With TASK, we obtain for trigonal AlFeNaH₆ [P312, #149] (remark: doubtful) a hole mass (harmonic mean over directions) of 6.994 m_e.
Calculations on tetragonal AgW₄ [I4/m, #87] with DFT (PBEsol) yield a bulk modulus of 269 GPa.
Calculations on FeAg8 [I4/mmm] with BEEF-vdW yield a formation energy of 0.2 eV per atom.
Calculations on InAlTe2 [I4/mcm] with PET-OMAD-S (machine-learned potential) yield an elastic constant C44 of 17.20 GPa, a Poisson's ratio (Hill average) of 0.242, a longitudinal speed of sound in a polycrystal of 2.909 km/s, a transverse speed of sound in a polycrystal of 1.697 km/s and an elastic Debye temperature of 182.6 K.
With vdW-DF, we obtain for hexagonal SnHgSeTe [P6₃mc, #186] (remark: doubtful: it includes the strain energy of another functional's geometry) a formation energy of -0.2 eV per atom.
With DFT (PBEsol), we obtain for FeCu7 [Fm-3m] a net magnetic moment of 0.3 μB per atom.
Calculations on trigonal W₃S₂Se₂Te₂ [P3m1, #156] (at 1.5 GPa) with PET-OMat-S+D3(BJ) (machine-learned potential) yield a volume of 20 Å³ per atom.
Calculations on InPt5Pd2 [I4/mmm] with MACE-MPA-0 (machine-learned potential) (remark: without LO-TO splitting) yield a highest zone-center phonon frequency of 183 cm⁻¹.
Calculations on trigonal HgMnSSe [P3m1, #156] with HSE06 hybrid DFT (remark: not the ground state) yield a largest spin moment on one atom of 4.483 μB.
With vdW-DF, we obtain for rhombohedral Ge₃Te₄ [R3̄m, #166] (remark: doubtful) a density of states within about 0.2 eV of the Fermi level of 0.533 states/eV per atom.
Calculations on orthorhombic AlGaCu₂Se₄ [Aem2, #39] (+2.4% biaxial strain in the (001) plane) with SG4 yield a volume of 22 Å³ per atom.
With r2SCAN meta-GGA, we obtain for Ga4Al3P6As [R3m] (on the lattice of In4Al3P6As) a calculated band gap of 1.3 eV.
With HSE06 hybrid DFT, we obtain for monoclinic Al₃InP₂SbAs [Cm, #8] (-2% biaxial strain in the (100) plane) a longest distance from As to its first shell of neighbours of 2.479 Å and a strain normal to the (100) plane of 1.069 %.
With EAM (force field), we obtain for rhombohedral Al₂Fe₅ [R3̄m, #166] a volume of 13 Å³ per atom.
Calculations on tetragonal InAu₃Ni [I4mm, #107] with vdW-DF3-opt1 yield a calculated band gap of 0.0 eV.
Calculations on B2 AlRu with DFT-LDA yield a volume of 13 Å³ per atom. As measured, it has a volume of 13.39 Å³/atom (diffraction).
With DFT (PBEsol), we obtain for TiVCr2N4 [Pmmm] (remark: doubtful) a density of states within about 0.2 eV of the Fermi level of 0.488 states/eV per atom, a spin polarisation near the Fermi level of -14.93 % and a largest spin moment on one atom of 2.225 μB.
Calculations on La2YLuO6 [Pm] with MACE-MPA-0 (machine-learned potential) (remark: without LO-TO splitting) yield a highest zone-center phonon frequency of 524 cm⁻¹.
With AM05, we obtain for triclinic Sr₁₀N₄SeS₃ [P1, #1] (-2% biaxial strain in the (010) plane) a mean electron effective mass of 0.28 electron masses.
Calculations on triclinic C₁₆H₂₂Br₆F₂As₂Sn [P1̄, #2] with HSE06+D3(BJ) yield a lowest optical phonon at the zone centre (negative if imaginary) of 23.02 cm⁻¹.
With r2SCAN+rVV10, we obtain for rhombohedral Sn₂Te₃ [R3̄m, #166] a calculated band gap of 0.0 eV.
With PET-MAD-S 1.6 (machine-learned potential), we obtain for orthorhombic SnInIrCa [Cmc2₁, #36] (at 2 GPa) a volume of 22 Å³ per atom.
With MACE-MPA-0 (machine-learned potential), we obtain for monoclinic Mn₈CdCaAs₄ [P2/m, #10] (remark: doubtful: it relaxed to a cell whose proportions differ from the given one's by over 8%; without LO-TO splitting) a highest zone-center phonon frequency of 261 cm⁻¹.
Calculations on orthorhombic Au₃Ni₃Mo₂ [Pmmn, #59] with EAM (force field) (remark: doubtful: it relaxed to a cell whose proportions differ from the given one's by over 8%) yield a volume of 15 Å³ per atom.